MACE-MPA-0+D3(BJ) (machine-learned potential) gives LiNaO (P4/nmm) a volume of 9.8 Å³/atom. PBE predicts that Sc2CoNbO6 (C2/m) has a density of 4.590 g/cm³, a mean distance to the nearest neighbour of 2.002 Å, a lattice constant a of 9.687 Å, a lattice constant b of 5.590 Å, a lattice constant c of 5.129 Å and a β of the conventional cell of 118.4 °. PBE+D3 predicts that ordered In0.75Ga0.25P0.25Sb0.5As0.25 (Pmm2) (-3% uniaxial strain along [001]) has a volume of 30.0 Å³/atom. EAM (force field) gives hcp Ag (-2% biaxial strain in the (0001) plane) an energy relative to the unstrained cell of 9.288 meV/atom and a mean in-plane stress, positive in tension of -4.592 GPa. PBEsol predicts that ordered CoGe0.25Si0.75 (P21) (+1% uniaxial strain along [001]) has a volume of 11.0 Å³/atom. PBE+D3(BJ) predicts that Rb6BiAs (P4/mmm) (at 6 GPa) has a calculated smallest direct gap of 1.111 eV. SevenNet-0 (machine-learned potential) gives FeCoPt2 (Pmmm) a bulk modulus of 218 GPa. r2SCAN predicts that BaZrAl8 (C2/m) (+3.6% uniaxial strain along [010], other dimensions held) (remark: doubtful) has an energy relative to the unstrained cell of 8.441 meV/atom. PBEsol predicts that Fe2Co3Pt3 (P-4m2) (+1.5% shear strain between [001] and [100]) has a density of states within about 0.2 eV of the Fermi level of 0.842 states/eV per atom, a spin polarisation near the Fermi level of -43.10 %, a largest spin moment on one atom of 2.954 μB, an energy relative to the unstrained cell of 1.264 meV/atom and a shear stress of 2.117 GPa. PBE gives LaYAl2O6 (P4/mmm) a formation energy of -3.26 eV/atom. optB88-vdW gives Nb2Mo3 (I4/mmm) a volume of 16.8 Å³/atom. MACE-MPA-0 (machine-learned potential) predicts that La3LuO6 (Cm) (remark: without LO-TO splitting) has a highest zone-center phonon frequency of 513 cm-1. PET-OMat-S (machine-learned potential) gives AlGe2TaO6 (Fm-3m) (at 6 GPa) a volume of 11.2 Å³/atom. PBEsol gives Al3AsSb2 (P3m1) a mean electron effective mass of 0.10 m_e. PET-OMat-S (machine-learned potential) predicts that Hf2SnSiO8 (I-4m2) has a shear modulus (Hill average) of 29.39 GPa, a Young's modulus (Hill average) of 84.00 GPa, an elastic constant C11 of 212.0 GPa, an elastic constant C12 of 209.5 GPa, an elastic constant C13 of 134.5 GPa and an elastic constant C33 of 415.0 GPa. PBE gives a sheet of SnGeS4 an ionization energy of 6.46 eV. PET-OMat-S (machine-learned potential) gives WTi3O8 (C2/m) (+2% biaxial strain in the (001) plane, other dimensions held) an energy relative to the unstrained cell of 12.98 meV/atom and a mean in-plane stress, positive in tension of 9.007 GPa. PBE gives ReFeB8 (C2/m) (on the lattice of CrFeB8) a density of states within about 0.2 eV of the Fermi level of 0.239 states/eV per atom. PBE gives AgS (F-43m) a volume of 23.1 Å³/atom. PBE gives Nd2CuO4 (I4/mmm) (remark: doubtful) a density of states within about 0.2 eV of the Fermi level of 0.298 states/eV per atom and a spin polarisation near the Fermi level of 49.22 %. r2SCAN gives CaF2 (Pnma) (-2% uniaxial strain along [010]) a volume of 12.2 Å³/atom. As measured, unstrained CaF2 (Fm-3m) has a volume of 13.59 Å³/atom (298 K, diffraction). r2SCAN gives Au (at 4 GPa) a density of states within about 0.2 eV of the Fermi level of 0.265 states/eV per atom and a mean Fermi velocity of 14.27 10⁵ m/s. PBE predicts that ordered Na0.5Li0.5H (P4/mmm) has a formation energy of -0.24 eV/atom. PBEsol+D3 predicts that Zn4S3O (Cm) (-1.2% biaxial strain in the (010) plane) has a hole mass (harmonic mean over directions) of 0.398 m_e, an energy relative to the unstrained cell of 1.998 meV/atom and a mean in-plane stress, positive in tension of -1.525 GPa. WC predicts that AlN has a volume of 10.5 Å³/atom. Measurements on it find a volume of 10.43 Å³/atom (diffraction). PBEsol gives Sc4YAl2N7 (R3m) (remark: doubtful: the gap is so narrow that the bands may be crossed or inverted) a calculated band gap of 0.08 eV. LDA gives alpha-PbO2-type SnO2 (Pbcn) a density of 7.138 g/cm³, a lattice constant a of 4.713 Å, a lattice constant b of 5.705 Å and a mean distance from the Sn site to its 7 nearest neighbours of 2.228 Å. Measurements on SnO2 (Pbcn) find a = 4.714, b = 5.727, c = 5.214 Å (powder, X-ray diffraction, on the paper's own axes). Measurements on SnO2 (cassiterite, P42/mnm) find a density of 6.95 g/cm³ (single crystal). r2SCAN gives 4H-Ge (-2% biaxial strain in the (0001) plane) a volume of 22.1 Å³/atom. Experiment gives unstrained Ge (Fd-3m) a volume of 22.64 Å³/atom (298 K, diffraction). PBEsol predicts that SnSi4C5 (I-4m2) (at 5 GPa) has a volume of 11.1 Å³/atom. PBEsol predicts that CdZnSSe (Pmm2) (+0.75% biaxial strain in the (100) plane) (remark: without LO-TO splitting) has a highest zone-center phonon frequency of 268 cm-1. PBEsol predicts that TiSi3O8 (C222) (remark: doubtful) has a hole mass (harmonic mean over directions) of 2.333 m_e. PBE+D3(BJ) gives Mo2VReS8 (Pmm2) (+2.4% biaxial strain in the (010) plane) a density of states within about 0.4 eV of the Fermi level of 0.397 states/eV per atom, an energy relative to the unstrained cell of 12.83 meV/atom and a mean in-plane stress, positive in tension of 5.207 GPa.